Simulation summary

crystal	space group	system	functional	remark	result	experiment
TiAuAl	P-6m2	-	r²SCAN	-	V/N 16.5 Å³ per atom	-
VCr7	I4/mmm	-	PET-OMat-S (machine-learned potential)	-	lowest q = 0 optical phonon frequency ν_opt (minus sign if imaginary) 189.9 cm⁻¹	-
triclinic silver dimolybdate	-	-	HSE06	doubtful: this method may have relaxed the cell to another structure than the given one	lattice constant a 6.037 Å; length of lattice vector b 7.682 Å; c-axis lattice parameter 7.699 Å	a = 6.091, b = 7.459, c = 7.667 Å (single crystal, 150 K, single-crystal XRD, on the paper's own axes)
ZrNi5Al4	P4/mmm	(110) face, thickness t = 6.1 Å	r²SCAN	-	specific surface energy 1.67 J m⁻²	-
ScNiNO	Pmmm	-	LDA	-	mean density of states in a window of roughly ±0.4 eV centred on EF 0.479 states/eV per atom; maximum site-projected spin moment 0.958 μ_B	-
K4AgAuP2	C2/m	neutral vacant K site (Va_K), relative to the pure elements, supercell of 32 atoms	GGA-PBEsol	-	E_form 1.37 eV	-
HfAuN	R-3m	-	SevenNet-l3i5 (machine-learned potential)	-	modulus of rigidity (Hill average) 35.25 GPa; VRH-averaged elastic modulus E 97.51 GPa; elastic tensor component C11 188.6 GPa; elastic tensor component C12 133.7 GPa; elastic tensor component C13 109.2 GPa; elastic tensor component C33 176.3 GPa	-
CsNaTe	P4/nmm	(100) face, thickness t = 5.2 Å	HISS	-	EA 0.99 eV	-
Mg2Al3InTe8	Pm	-	GGA-PBEsol	-	hole conductivity effective mass (directional harmonic mean) 0.365 m₀; mixing enthalpy with respect to Ama2 MgAl2Te4 and Ama2 MgIn2Te4 3.741 meV atom⁻¹	-
ordered Ir2Te0.75S2.25	P1	-	GGA-PBEsol	-	V/N 17.2 Å³ per atom	-
HgCrF6	R-3	Cd at the Hg position (Cd_Hg), substituted fraction x = 1/4	r2SCAN+rVV10	doubtful: the run may have ended in a false, metastable or unconverged electronic or spin state	computed width of the largest electronic gap close to EF 1.302 eV; computed occupied-unoccupied gap 0.000 eV	-
CrMn3Te8	R-3m	nanosheet, 2 ML	HSE06	-	computed band gap 0.00 eV	-